Calculated properties

formula  symmetry  functional  volume [Å³/atom]  experiment
Mg2GeO4  Pbam  rigid-ion Morse (force field)  10  Mg2GeO4 (Fd-3m): volume = 10.01 Å³/atom (diffraction)
Bi2Sb4O8BrCl  I4/mmm  DFT (r2SCAN)  17  -
L12 MnPt3  Pm-3m  DFT (LDA)  14  volume = 14.80 Å³/atom (diffraction)
Cu2CdGeS3Se  Cm  DFT-PBEsol  20  -
SnZnY2  P2_1/m  DFT-PBEsol  25  -
In6P4SbAs  C222  SevenNet-0 (machine-learned potential)  28  -
InAl2P2Sb  P3m1  DFT (r2SCAN)  25  -
AlGa2As2Sb  Imm2  DFT (r2SCAN)  25  -